DFT results

When c-Si is calculated with SCC-DFTB (tight binding), the bulk modulus is 98 GPa. Experiment gives it a bulk modulus of 98.8 GPa (300 K). When a two-dimensional (2D) nanosheet of Ge2SeTe (-1% uniaxial strain in its plane, at right angles to a shortest lattice vector) is calculated with LDA, the ionization potential is 4.48 eV. We ran r²SCAN on NbN in I41md, no. 109 and found that its volume is 10.9 Å³ per atom. Measurements on NbN (Fm-3m) find a volume of 10.52 Å³/atom (diffraction). We ran GGA-PBE on GeSi3C in Cm (+3% biaxial strain in the (001) plane) and found that its theoretical band gap is 0.00 eV. We ran GGA-PBE on Pt3ZnCaO8 in R3m, no. 160 and found that its density is 8.150 g/cm³, its mean distance to the nearest neighbour is 2.066 Å, its lattice constant a is 6.207 Å, its lattice constant c is 15.00 Å and its mean distance from the Zn site to its 6 nearest neighbours is 2.256 Å. When SnGe3O8 in C2, no. 5 (on the lattice of SnSi3O8) is calculated with GGA-PBEsol, the theoretical band gap is 2.74 eV. When Ge4SSe3 in Pm (at 4 GPa) is calculated with rev-vdW-DF2, the volume is 20.7 Å³ per atom. We ran GW (G₀W₀@LDA) on ZrHfO4 in P-4m2, no. 115 (+2.4% biaxial strain in the (001) plane, other dimensions held) and found that its theoretical smallest direct gap is 5.786 eV. When GeSiO4 in Cmmm, no. 65 (on the lattice of SnSiO4) is calculated with HSE06@PBE, the theoretical smallest direct gap is 2.889 eV. We ran GGA-PBE on Ni4SiGe3 in Pm, no. 6 (+1% biaxial strain in the (001) plane) and found that its density of states within about 0.2 eV of the Fermi level is 0.306 states/eV per atom, its energy relative to the unstrained cell is 1.889 meV/atom and its mean in-plane stress, positive in tension is 2.181 GPa. We ran GGA-PBEsol on RbCsH2 in R-3m, no. 166 and found that its lattice constant a is 4.296 Å, its lattice constant c is 21.21 Å, its density is 3.239 g/cm³ and its mean distance to the nearest neighbour is 3.018 Å. When FeCl2 in P42/mnm, no. 136 is calculated with GGA-PBE (remark: not the ground state), the spin polarisation near the Fermi level is -100 % and the largest spin moment on one atom is 3.539 μB. In experiments on FeCl2 (hexagonal, R-3m), the ordered moment is 4.4 μB (for Fe, neutron diffraction).